Simulation summary

Crystal  Symmetry  System  Theory  Remark  Result  experiment
monoclinic KSbO$_2$(001)  C2/c, No. 15  6.9 Å thick  DFT (PBEsol)  -  mean distance to the nearest neighbour 2.145 Å; distance between the film's outermost nuclei 5.161 Å; shortest distance between two atoms 1.897 Å  -
GaAlB4N6  P3m1  Si substituting for B (site 3 of 4), 25% Si  DFT (PBE)  -  lattice constant a 2.819 Å; lattice constant c 14.35 Å; mean distance from the doped site to its 4 nearest neighbours 1.824 Å; change in volume per atom 7.657 %  -
orthorhombic Ta$_2$NbC$_3$  Immm, No. 71  -  DFT (PBE)  -  formation energy -0.64 eV per atom  -
trigonal Al$_3$As$_2$Sb(11-20)  P3m1, No. 156  4.1 Å thick  vdW-DF2  -  electron affinity 3.54 eV  -
CsCl-type RuSi  Pm-3m, No. 221  Pd-on-Ru substitution (PdRu), dopant: Pd, 12.5%  DFT (PBEsol)  -  lattice constant a 2.925 Å; mean distance from the doped site to its 8 nearest neighbours 2.558 Å; change in volume per atom 1.544 %  -
Ni3RuAl4  Im-3m  -  PET-OMat-S (machine-learned potential)  -  volume 12.4 Å³ per atom  -
monoclinic BiSbSe$_3$(010)  Cc, No. 9  14.9 Å thick  DFT (PBEsol)  -  mean distance to the nearest neighbour 2.685 Å; distance between the film's outermost nuclei 13.18 Å; shortest distance between two atoms 2.589 Å  -
trigonal CSi$_3$  P3m1, No. 156  -  DFT (PBEsol)  -  density of states within about 0.4 eV of the Fermi level 0.213 states/eV per atom  -
orthorhombic ordered CdS$_{0.5}$Se$_{0.5}$(100)  Pmn2$_1$, No. 31  6.3 Å thick  DFT (r2SCAN)  -  mean distance to the nearest neighbour 2.524 Å; distance between the film's outermost nuclei 4.687 Å; shortest distance between two atoms 2.471 Å  -
Al4B2O  Cm  -  DFT (PBEsol)  -  formation energy -0.30 eV per atom  -
rhombohedral BaPb$_3$(0001)  R-3m, No. 166  14.2 Å thick  DFT (LDA)  -  density of states within about 0.2 eV of the Fermi level 0.445 states/eV per atom  -
triclinic Bi$_3$SbSeTe$_5$  P1, No. 1  -  PBE+D3(BJ)  -  lattice constant a 4.316 Å; lattice constant b 7.467 Å; lattice constant c 10.39 Å  -
tetragonal ordered Mg$_{0.5}$Cd$_{0.25}$Zn$_{0.25}$O  P4/mmm, No. 123  P-on-O substitution (PO) (next to 2 Cd and 4 Mg), 1 out of 16  DFT (PBEsol)  doubtful  net spin moment of the cell 0.259 μB; largest spin moment on one atom 0.048 μB  -
Cd2SnO4  Pbam  (010) surface, 10.0 Å film  SevenNet-l3i5 (machine-learned potential)  -  surface energy 0.76 J/m²  -
monoclinic VSn$_4$S$_{10}$  C2/m, No. 12  two-dimensional structure, 2-layer slab  PBE+D3(BJ)  doubtful: the cells may differ in a second way, such as a distortion that only some of them made, so their differences needn't come from the stated change  electron affinity 5.83 eV  -
monoclinic ordered NiGe$_{0.5}$Si$_{0.5}$  P2$_1$, No. 4  -  DFT (PBE)  -  lattice constant a 4.652 Å; lattice constant b 4.552 Å; lattice constant c 4.704 Å; density 7.275 g/cm³; mean distance to the nearest neighbour 2.376 Å; β of the conventional cell 91.98 °  -
trigonal Sc$_3$GaB$_5$Al$_3$N$_{12}$  P31m, No. 157  -  DFT (r2SCAN)  -  calculated band gap 2.56 eV  -
monoclinic Mg$_3$Zn$_3$S$_2$Se$_3$Te  Pm, No. 6  -  DFT (r2SCAN)  -  mean electron effective mass 0.19 electron masses  -
rhombohedral ordered Ge$_{0.5}$Si$_{0.5}$C  R3m, No. 160  -  DFT (LDA)  -  calculated band gap 1.40 eV  -
monoclinic ordered Hf$_{0.75}$Zr$_{0.25}$S$_{1.25}$Se$_{0.75}$  Pm, No. 6  Cl-on-S substitution (ClS) (site 3 of 5), 1 out of 10  MACE-MPA-0+D3(BJ) (machine-learned potential)  -  substitution energy -0.42 eV  -
In3GaS4  P3m1  Hg substituting for In (site 1 of 3), 1 in 12  HSE06+D3(BJ)  -  calculated gap between filled and empty levels 0.000 eV  -
monoclinic ordered Hf$_{0.5}$Ti$_{0.5}$SSe  Pm, No. 6  P-on-S substitution (PS) (next to 2 Hf and 1 Ti), 1 out of 8  PBE+D3(BJ)  -  lattice constant a 5.778 Å; lattice constant b 3.543 Å; lattice constant c 6.146 Å; mean distance from the doped site to its 3 nearest neighbours 2.488 Å; change in volume per atom -1.401 %  -
ThCr2Si2-type SrCo$_2$P$_2$  I4/mmm, No. 139  -  PET-OMat-S (machine-learned potential)  -  volume 16.6 Å³ per atom  volume 16.71 Å³/atom (diffraction)
monoclinic ordered W$_{0.5}$Mo$_{0.5}$SSe  Cm, No. 8  -  r2SCAN+D3(BJ)  -  hole mass (harmonic mean over directions) 0.824 m_e  -